Calculated properties

Task: estimate the PBEsol result for Pb3Zr2TiO9 (Amm2).
Answer: mean atomic volume 13.7 Å³ per atom

When unstrained FeP4 (monoclinic, P21/c) is measured, the band gap is 0.32 eV (300 K, thermal gap, twice the resistivity activation energy, resistivity vs temperature).
Task: estimate the HSEsol result for β-FeP4 ((001) in-plane biaxial strain of -4.5%).
Answer: calculated band-gap energy 1.87 eV

Task: estimate the MACE-MPA-0 (machine-learned potential) result for Cd2CuMn (P4/mmm) ((001) in-plane biaxial strain of -2.4%).
Answer: E_strained − E_unstrained 2.969 meV atom⁻¹ and mean in-plane normal stress in the tension-positive convention -1.086 GPa

Q: What does PBE give for Fe4MnNi11 (Cm) ((010) in-plane biaxial strain of +2.4%)?
A: The mean atomic volume is 11.5 Å³ per atom.

Q: What does PBEsol give for AsILaNa (P4/mmm) (remark: doubtful: the gap is so narrow that the bands may be inverted)?
A: The effective mass of electrons is 0.12 mₑ.

Q: What does PET-OMat-S (machine-learned potential) give for ordered Nb0.25Ta0.75Si (Pmmm) (remark: without LO-TO splitting)?
A: The highest-frequency Γ mode without LO–TO splitting is 376 cm-1.

Task: estimate the mBJ result for PbAs2S4 (Pnma) (at 3 GPa).
Answer: hole eff. mass (directional harmonic avg.) 0.765 mₑ

Q: What does HSE06@PBE give for Ga3P2As (Cc) (-1% biaxial strain in the (001) plane)?
A: The calculated min. direct gap is 2.351 eV.

Q: What does PBEsol give for AgP2YZn (P3m1)?
A: The VRH shear modulus G is 42.38 GPa, the E_VRH is 110.6 GPa, the single-crystal elastic constant C11 is 172.8 GPa, the single-crystal elastic constant C12 is 58.81 GPa and the single-crystal elastic constant C13 is 58.42 GPa.

Measurements on unstrained MoP (P-6m2) find a band gap of 0 eV (a metal, no gap).
Q: What does PBE give for MoP (P-6m2) (-0.5% biaxial strain in the (0001) plane)?
A: The calculated band-gap energy is 0.00 eV.

Q: What does WC give for a sheet of Ga4TeSeS2 (remark: doubtful)?
A: The ionization energy is 5.18 eV.

In the lab, unstrained Pt3Te4 (R-3m) shows a volume of 23.21 Å³/atom (diffraction).
Task: estimate the PBE+D3(BJ) result for mitrofanovite Pt3Te4 (R-3m) (+0.8% biaxial strain in the (0001) plane).
Answer: mean atomic volume 23.2 Å³ per atom

Q: What does MACE-MPA-0 (machine-learned potential) give for HfO8Ti2Zr (P422) (under uniaxial strain of -3% in the [110] direction)?
A: The mean atomic volume is 10.7 Å³ per atom.

Task: estimate the HSE03 result for TiSn2SSe5 (P3m1) (+1.5% uniaxial strain along [11-20]).
Answer: calculated min. direct gap 0.741 eV

Task: estimate the PBEsol result for AlN3Sc2 (Immm) ((001) in-plane biaxial strain of +0.5%).
Answer: mean atomic volume 10.4 Å³ per atom

Q: What does r2SCAN give for Br4Cs6O (R-3c) (at the lattice parameters of Rb6OBr4)?
A: The mean nearest-neighbour (NN) spacing is 3.072 Å and the Cs-site bond distance averaged over the first neighbor shell is 2.836 Å.

Q: What does PBE+D3 give for C5Si3 (P-43m) ((001) in-plane biaxial strain of -2.25%) (remark: without LO-TO splitting)?
A: The highest-frequency Γ mode without LO–TO splitting is 935 cm-1.

Task: estimate the r2SCAN result for Br5Ge2K (I4/mcm) (remark: doubtful).
Answer: effective mass of electrons 0.37 mₑ

Q: What does HSE06@PBE give for BiSb3Se2Te4 (Cm) ((001) in-plane biaxial strain of +0.8%) (remark: doubtful: the gap is so narrow that the bands may be crossed or inverted)?
A: The calculated min. direct gap is 0.116 eV.

Q: What does HSE03 give for a 2D sheet of Cl2Co (+1.5% uniaxial strain along the shortest lattice vector, other dimensions fixed)?
A: The magnetization M is 1.00 μB per atom.

Task: estimate the PBE result for Cs2O3Pb (Cmc2_1) (under uniaxial strain of +1% in the [001] direction).
Answer: calculated band-gap energy 1.45 eV

Task: estimate the PET-OMAD-S (machine-learned potential) result for HfN3Zr2 (C2/m) (ordered, space group C2/m, 50% unlike pairs).
Answer: relative energy vs. the C2/m ordering with 44% heteroatomic pairs 3.146 meV atom⁻¹

Task: estimate the PBE+D3(BJ) result for S4SnTi (P-3m1) ((0001) in-plane biaxial strain of +1.6%).
Answer: lattice strain Δd/d0 of the (0001) planes -1.047 %

Q: What does PBE give for GeSi2O6 (C222) (+1% uniaxial strain along [100])?
A: The mean atomic volume is 15.2 Å³ per atom.